{"formula": "Pd2SeS4", "sg": "Cmcm", "xc": "hybrid DFT (HSE06)", "calculated bandgap energy [eV]": 0.5}
{"formula": "Na5Hg2", "sg": "Ibam", "xc": "DFT (PBE)", "calculated bandgap energy [eV]": 0.0}
{"formula": "Ag2IBr", "sg": "P3m1", "xc": "hybrid DFT (HSE06)", "calculated bandgap energy [eV]": 2.2}
{"formula": "MgZn2Be2Se5", "sg": "P1", "xc": "r²SCANh", "calculated bandgap energy [eV]": 3.7}
{"formula": "Zr2Br3Cl3", "sg": "P-62m", "xc": "hybrid DFT (HSE06)", "calculated bandgap energy [eV]": 1.0}
{"formula": "Cs2AgAs2O7", "sg": "Cm", "xc": "DFT (r2SCAN)", "calculated bandgap energy [eV]": 0.8}
{"formula": "YI3", "sg": "P6_3/mmc", "xc": "DD-r²SCANH with spin-orbit coupling", "calculated bandgap energy [eV]": 3.3}
{"formula": "Pb2ZrSnO6", "sg": "R3", "xc": "r²SCANh", "calculated bandgap energy [eV]": 4.1}
{"formula": "Li4SrBi2", "sg": "R-3m", "xc": "hybrid DFT (HSE06)", "calculated bandgap energy [eV]": 1.0}
{"formula": "NbIrSi", "sg": "F-43m", "xc": "hybrid DFT (HSE06)", "calculated bandgap energy [eV]": 1.1}
{"formula": "SrThV2O8", "sg": "I-4m2", "xc": "DFT (r2SCAN)", "calculated bandgap energy [eV]": 3.5}
{"formula": "NbOBr3", "sg": "P-42_1m", "xc": "r²SCAN+rVV10", "calculated bandgap energy [eV]": 2.2}
{"formula": "LaInSe2", "sg": "Fm-3m", "xc": "HSEsol", "calculated bandgap energy [eV]": 0.7}
{"formula": "RbLiMnO2", "sg": "I-4m2", "xc": "hybrid DFT (HSE06)", "calculated bandgap energy [eV]": 2.5}
{"formula": "ScSiSe3", "sg": "P-31m", "xc": "r²SCAN+rVV10", "calculated bandgap energy [eV]": 1.4}
{"formula": "Ca2Mo3O8", "sg": "P6_3mc", "xc": "r²SCAN+U", "calculated bandgap energy [eV]": 2.3}
{"formula": "K6TlP3", "sg": "P1", "xc": "r²SCAN+rVV10", "calculated bandgap energy [eV]": 1.0}
{"formula": "Mn2NiAuAs2", "sg": "P-4m2", "xc": "DFT (r2SCAN)", "calculated bandgap energy [eV]": 0.0}
{"formula": "Ag2SrSiS4", "sg": "I-42m", "experiment": "band gap = 2.08 eV (tetragonal)", "xc": "hybrid DFT (HSE06)", "calculated bandgap energy [eV]": 1.7}
{"formula": "KMg(OH)3", "sg": "R3", "xc": "r²SCAN+rVV10", "calculated bandgap energy [eV]": 5.1}
{"formula": "Sr2IrH5", "sg": "I4mm", "xc": "r²SCAN+rVV10", "calculated bandgap energy [eV]": 0.8}
{"formula": "AgSbO3", "sg": "Fd-3m", "experiment": "optical gap = 2.3 eV (at room temperature, by spectroscopic ellipsometry, on a polished pressed pellet)", "xc": "DFT (r2SCAN)", "calculated bandgap energy [eV]": 0.9}
{"formula": "Y2Hf4O11", "sg": "Cm", "xc": "DFT (PBE)", "calculated bandgap energy [eV]": 4.3}
{"formula": "CsHgOBr", "sg": "Pnma", "xc": "hybrid DFT (HSE06)", "calculated bandgap energy [eV]": 3.6}
{"formula": "Na2CdSnS4", "sg": "I-4", "xc": "HSEsol", "calculated bandgap energy [eV]": 3.0}
{"formula": "Th2HfTe7", "sg": "P2_1/m", "xc": "hybrid DFT (HSE06)", "calculated bandgap energy [eV]": 1.1}
{"formula": "Rh3AlC", "sg": "Pm-3m", "xc": "DFT (r2SCAN)", "calculated bandgap energy [eV]": 0.0}
{"formula": "Rb2TlGaF6", "sg": "Fm-3m", "xc": "hybrid DFT (HSE06)", "calculated bandgap energy [eV]": 5.7}
{"formula": "LuMgRhSn", "sg": "F-43m", "xc": "DFT (r2SCAN)", "calculated bandgap energy [eV]": 0.3}
{"formula": "Sr2Pd9Al8", "sg": "R-3m", "xc": "DFT (PBE)", "calculated bandgap energy [eV]": 0.0}
{"formula": "Zr4Ru5Rh2As6", "sg": "I-4m2", "xc": "DFT (PBE)", "calculated bandgap energy [eV]": 0.0}
{"formula": "TlAl3Te5", "sg": "Cm", "xc": "HSEsol", "calculated bandgap energy [eV]": 1.5}